- EuY2Se4 [Pnma]: HSE06 theoretical energy band gap 1.7 eV
- AgBr<sub>6</sub>Co<sub>2</sub> [#15]: r²SCAN+U+rVV10 theoretical energy band gap 0.3 eV
- half-Heusler GeInLi: HSE06 theoretical energy band gap 0.1 eV
- GePdTe [#29]: HSE06 theoretical energy band gap 0.0 eV
- N<sub>8</sub>O<sub>6</sub>P<sub>6</sub>Yb<sub>3</sub> [#147]: HSE06 theoretical energy band gap 3.1 eV
- N<sub>3</sub>WY [#40]: HSE06 theoretical energy band gap 2.5 eV
- K3UO2F5 [I41/a]: HSE06 theoretical energy band gap 5.2 eV
- NiTe<sub>6</sub>Ti<sub>3</sub> [#148]: HSE06 theoretical energy band gap 0.0 eV
- Br<sub>6</sub>In<sub>2</sub>NaPb [#146]: HSE06 theoretical energy band gap 0.5 eV
- Rb<sub>5</sub>Se<sub>3</sub> [#87]: HSE06 theoretical energy band gap 1.7 eV
- MnPa<sub>2</sub>S<sub>4</sub>Se [#12]: HSE06 theoretical energy band gap 0.4 eV
- La<sub>2</sub>O<sub>6</sub>Te [#19]: HSE06 theoretical energy band gap 5.0 eV [experiment: optical gap 4.3 eV (roughly, at an unstated temperature, from a diffuse-reflectance Tauc plot, on a powder)]